Simulation summary

Calculations on monoclinic AlAs2In3P2 in Cm, #8 with PBEsol yield a volume of 25.3 Å³/atom.

Calculations on tetragonal AgAl2GaZn in I4mm, #107 with r2SCAN yield a density of 5.352 g/cm³, a mean distance to the nearest neighbour of 2.574 Å, a lattice constant a of 3.941 Å, a lattice constant c of 11.87 Å and a mean distance from the Ag site to its 16 nearest neighbours of 3.271 Å.

Calculations on monoclinic AgAuPt2 in P2/m, #10 with HSE06 yield an energy of formation of -0.06 eV/atom.

Calculations on VFeF6 in R-3 (+1% biaxial strain in the (0001) plane) with r2SCAN yield a largest spin moment on one atom of 4.099 μB.

With PBEsol, we obtain for rhombohedral BrCa2P in R-3m, #166 a mean electron mass of 0.44 m_e.

Calculations on monoclinic Au2GeS3 in Cc, #9 with vdW-DF3-opt1 yield an energy of formation of -0.13 eV/atom.

With r2SCAN, we obtain for tetragonal FNaRb2Te in P4/mmm, #123 a volume of 30.1 Å³/atom.

Calculations on cubic Li9NTe3 in Pm-3m, #221 with PBEsol yield a volume of 16.9 Å³/atom.

With PBEsol, we obtain for orthorhombic Ca2Se4Si in Ama2, #40 a transverse speed of sound in a polycrystal of 2.096 km/s and an elastic Debye temperature of 237.8 K.

With PBEsol, we obtain for orthorhombic AsGa4N2P in Pmm2, #25 a lowest optical phonon at the zone centre (negative if imaginary) of 82.79 cm⁻¹.

With HLE17, we obtain for cubic caesium silver bismuth bromide (+0.5% biaxial strain in the (001) plane) a calculated smallest direct gap of 3.129 eV. In the lab, Cs2AgBiBr6 (Fm-3m) shows a smallest direct gap of 2.5 eV (film, optical absorption).

With HISS, we obtain for rhombohedral As3Ga7P2Sb2 in R3m, #160 a calculated band gap of 0.60 eV.